Calculated properties

Task: estimate the DFT (r2SCAN) result for Fe5B2(2 0 1) (C2/c).
Answer: surface energy 2.8 J/m2

In the lab, Sb2O3 (Fd-3m) shows a volume of 17.17 Å³/atom (diffraction).
Q: What does r²SCANh give for senarmontite (antimony sesquioxide)?
A: The volume is 18 Å³/atom.

Task: estimate the r²SCAN+rVV10 result for In2PbTe4(0 1 1) (Cccm).
Answer: ionization energy 6.0 eV

Task: estimate the r²SCAN+rVV10 result for Pd3Te8 (R-3).
Answer: density 8.04 g/cm³, energy above competing phases 33 meV/atom, cohesive energy 3.29 eV/atom and states at Fermi level 0.47 per eV per atom

Task: estimate the DFT (r2SCAN) result for Mg3TeO6 (magnesium orthotellurate) (R-3).
Answer: lattice thermal conductivity along a at 300 K by the Boltzmann equation in r2SCAN 8.37 W/(m K), lattice thermal conductivity along b at 300 K by the Boltzmann equation in r2SCAN 8.37 W/(m K), lattice thermal conductivity along c at 300 K by the Boltzmann equation in r2SCAN 8.35 W/(m K), free path beyond which half of the heat is carried at 300 K by the Boltzmann equation in r2SCAN 44.3 nm, mean lattice thermal conductivity with one isotope of each element at 300 K by the Boltzmann equation in r2SCAN 8.46 W/(m K) and share of the heat-carrying phonons' scattering that is by four-phonon collisions at 300 K by the Boltzmann equation in r2SCAN 5.4 %

Task: estimate the Boltzmann equation in the hybrid HSE06 result for rhombohedral BiFeO3 (R3c) (temperature: 300).
Answer: mean width of the phonons, as a share of their frequency, at 300 K by the Boltzmann equation in HSE06 4.97 % and share of the lattice thermal conductivity that is tunnelling between modes at 300 K by the Boltzmann equation in HSE06 16.44 %

Task: estimate the Boltzmann equation in r²SCAN result for Ba5Al6O14 (Cmc21).
Answer: share of the lattice thermal conductivity that is tunnelling between modes at 300 K by the Boltzmann equation in r2SCAN 17.51 %, ratio of the lattice thermal conductivity in r2SCAN at 300 K in the best direction to that in the worst 1.39, lattice thermal conductivity in r2SCAN at 300 K in the worst direction 2.51 W/(m K), mean width of the phonons, as a share of their frequency, in r2SCAN at 300 K 1.7 % and mean lattice thermal conductivity at 300 K by the Boltzmann equation in r2SCAN 2.99 W/(m K)

Q: What does DFT (r2SCAN) give for Sc6Zr2O (P-3m1)?
A: The volume is 21 Å³/atom.

Q: What does Boltzmann equation in r²SCAN, with Al's mass set to 115 give for AlGeO3 (P-31m) (temperature: 300, mass of: Al, mass: 115.0)?
A: The share of the lattice thermal conductivity that is tunnelling between modes at 300 K by the Boltzmann equation in r2SCAN, with one element's mass changed is 1.32 %, the share of the heat-carrying phonons' scattering that is by four-phonon collisions at 300 K by the Boltzmann equation in r2SCAN, with one element's mass changed is 2.3 %, the free path beyond which half of the heat is carried at 300 K by the Boltzmann equation in r2SCAN, with one element's mass changed is 322.8 nm, the lattice thermal conductivity along a at 300 K by the Boltzmann equation in r2SCAN, with one element's mass changed is 44.15 W/(m K), the lattice thermal conductivity along b at 300 K by the Boltzmann equation in r2SCAN, with one element's mass changed is 44.15 W/(m K) and the lattice thermal conductivity along c at 300 K by the Boltzmann equation in r2SCAN, with one element's mass changed is 25.41 W/(m K).

Task: estimate the Boltzmann equation in r²SCAN+U result for CuNa4O3 (Cc).
Answer: share of the lattice thermal conductivity that is tunnelling between modes at 300 K by the Boltzmann equation in r2SCAN+U 51.00 % and mean width of the phonons, as a share of their frequency, in r2SCAN+U at 300 K 7.5 %

Task: estimate the r²SCANh result for tetragonal double perovskite GaSr2SbO6.
Answer: energy of formation -2.5 eV/atom

Task: estimate the DFT (r2SCAN) result for SnCa3Se4(1 1 2) (P4/mmm).
Answer: surface energy 0.5 J/m2

Q: What does DFT (r2SCAN) give for CdAg2SiSeS3 (Cm)?
A: The lattice thermal conductivity in its best direction at 300 K by the Boltzmann equation in r2SCAN is 0.58 W/(m K).

Q: What does r²SCAN+U give for Pb2Ti4O9F2 (C2/m)?
A: The volume is 12 Å³/atom.

Q: What does Boltzmann equation in r²SCAN+rVV10 give for BiCuTe2 (P3m1) (temperature: 300)?
A: The mean lattice thermal conductivity at 300 K by the Boltzmann equation in r2SCAN is 1.45 W/(m K), the lattice thermal conductivity in its worst direction at 300 K by the Boltzmann equation in r2SCAN is 1.22 W/(m K), the ratio of the best direction's lattice thermal conductivity to the worst's at 300 K by the Boltzmann equation in r2SCAN is 1.28, the mean width of the phonons, as a share of their frequency, at 300 K by the Boltzmann equation in r2SCAN is 4.28 % and the share of the lattice thermal conductivity that is tunnelling between modes at 300 K by the Boltzmann equation in r2SCAN is 5.41 %.

In experiments on Sb2Te3 (R-3m), the formation enthalpy is -56.5 kJ/mol (rhombohedral, 298 K).
Q: What does r²SCAN+rVV10 give for rhombohedral Sb2Te3 (R-3m)?
A: The energy of formation is -0.1 eV/atom.

Task: estimate the Boltzmann transport with scattering in proportion to the density of states (r²SCAN's bands fitted to HSE06's, with spin-orbit coupling) result for InSbSe4 (P2/m) (temperature: 900, bands: hse06, doping: 20).
Answer: Seebeck coefficient with 10²⁰ electrons per cm³ at 900 K, with scattering in proportion to the density of states -120 μV/K and Seebeck coefficient with 10²⁰ holes per cm³ at 900 K, with scattering in proportion to the density of states -87 μV/K

Q: What does DFT (r2SCAN) give for Sb4AsSe7 (P-3m1)?
A: The ratio of the second-greatest to the greatest of the three principal plasma energies is 1, the share of sunlight that a flat surface absorbs is 39 %, the transmittance of daylight through a film 10 nm thick is 9 %, the plasmonic quality −ε1/ε2 at 633 nm is 0.00, the reflectance at 633 nm is 62 % and the contrast of the reflectance between polarisations at 633 nm is 2 points.

Q: What does Boltzmann equation in the hybrid HSE06+D3 give for AlS (aluminium monosulfide) (R3m) (temperature: 300)?
A: The mean lattice thermal conductivity at 300 K by the Boltzmann equation in HSE06 is 38.93 W/(m K), the lattice thermal conductivity in its worst direction at 300 K by the Boltzmann equation in HSE06 is 4.29 W/(m K), the ratio of the best direction's lattice thermal conductivity to the worst's at 300 K by the Boltzmann equation in HSE06 is 13.12, the mean width of the phonons, as a share of their frequency, at 300 K by the Boltzmann equation in HSE06 is 0.55 % and the share of the lattice thermal conductivity that is tunnelling between modes at 300 K by the Boltzmann equation in HSE06 is 0.11 %.

Task: estimate the MPB, on r²SCAN with the gap of HSE06 result for Mg2CaAs2 (P-3m1).
Answer: least pitch of two waveguides at 1310 nm 1121 nm

Task: estimate the r²SCAN's bands fitted to HSE06's (with spin-orbit coupling) result for LaCN2Cl (P21/m).
Answer: band gap of the bands used, in HSE06 with spin-orbit coupling 4.64 eV

Task: estimate the r²SCAN+U result for V6SnO12 (R-3) (remark: the magnetic order is undecided).
Answer: largest atomic moment 1.36 μB, magnetisation 0.61 T and size of the spin polarisation at Fermi level 100 %

Q: What does DFT (r2SCAN) give for δ-InNi (Pm-3m)?
A: The density is 9.54 g/cm³, the energy above competing phases is 110 meV/atom, the cohesive energy is 3.62 eV/atom and the states at Fermi level is 0.43 per eV per atom.

Q: What does r²SCAN, from the Fermi surface give for Ni4Sc3Y (R-3m)?
A: The mean plasma frequency is 4.65 eV.

Q: What does DFT (r2SCAN) give for CdMg2Se3 (Cc)?
A: The electronic permittivity by r2SCAN is 4.83.

Q: What does DFT (r2SCAN) give for NbZrSrBaO6(2 1 0) (F-43m)?
A: The surface energy is 1.4 J/m2.

Q: What does r²SCAN+rVV10 give for monoclinic perovskite bismuth scandium oxide?
A: The energy of formation is -2.6 eV/atom.

Task: estimate the DFT (r2SCAN) result for NdAgZn2 (Pnma).
Answer: shear modulus 27 GPa and Young's modulus 73 GPa

Q: What does r²SCAN+rVV10 give for the (001) surface of PbGa2Te4 (Cccm)?
A: The surface energy is 0.3 J/m2.

Task: estimate the r²SCAN+rVV10 result for PrCsS2(10-10) (P63/mmc).
Answer: surface energy 0.6 J/m2

Q: What does AMSET without the carriers' screening of phonons (r²SCAN's bands fitted to HSE06's, with spin-orbit coupling) give for AgMg2GaSe4 (I-42m)?
A: The share of polar phonons in the pure crystal's scattering of electrons at 900 K is 95 %, the ratio of the best axis's peak power factor with electrons at 900 K by AMSET to the worst axis's at that doping is 1.1, the peak power factor with electrons at 900 K by AMSET along the best axis is 4.9 μW/(cm K²), the conductivity with 10¹⁹ electrons per cm³ at 900 K by AMSET is 80 S/cm and the mobility with 10¹⁹ electrons per cm³ at 900 K by AMSET is 50 cm²/(V s).

Q: What does r²SCAN+rVV10 give for the (001) surface of Sc3Te2S2 (C2/m)?
A: The surface energy is 0.5 J/m2.